First-principles data

As measured, CoLuC2 (Amm2) has a = 3.423, b = 4.489, c = 5.992 Å (orthorhombic CeNiC2-type, 298 K, Amm2 setting, single crystal XRD, on the paper's own axes). Calculations on orthorhombic CoLuC2 (#38) with PBE+D3 yield an a of 3.398 Å, a lattice constant b of 4.454 Å and a c-axis length of 5.905 Å. Calculations on cubic Laves phase lanthanum dialuminide with vdW-DF3-opt2 yield a cell volume per atom of 22.1 Å³/atom. In the lab, GeS2 (Fdd2) shows a volume of 24.82 Å³/atom (diffraction). Calculations on orthorhombic germanium disulfide with HSEsol (remark: it relaxed far from the starting structure) yield a cell volume per atom of 27.4 Å³/atom. With DFT-PBEsol, we obtain for orthorhombic Al2NiY (#63) a cell volume per atom of 17.4 Å³/atom. As measured, InP (F-43m) has a refractive index of 3.17 (at 1500 nm). Calculations on InP (indium phosphide) with PBE0 (remark: of the electrons alone, at long wavelengths) yield a n of 2.99 and a birefringence Δn of 0.000. In the lab, LaPO4 (P21/c) shows a refractive index of 1.84 (monazite, at 589 nm, greatest principal value). Calculations on monoclinic LaPO4 (lanthanum phosphate) (#14) with DFT-PBEsol (remark: of the electrons alone, at long wavelengths) yield a n of 1.90 and a birefringence Δn of 0.0645. When MnF2 (P42/mnm) is measured, the C33 is 169.1 GPa (single crystal, 200 K, ultrasonic velocity), the C44 is 30 GPa (rutile, single crystal, ultrasonic light diffraction) and the C66 is 69.4 GPa (rutile, single crystal, resonance frequency). With MS2, we obtain for rutile manganese(II) fluoride (#136) an elastic tensor component C33 of 163 GPa, an elastic tensor component C44 of 26.2 GPa and an elastic tensor component C66 of 67.8 GPa. Experiment gives CsIO3 (R3m) a = 6.605, c = 8.087 Å (296 K, diffraction). Calculations on rhombohedral CsIO3 (cesium iodate) (#160) with SCAN yield an a of 6.608 Å and a c-axis length of 8.058 Å.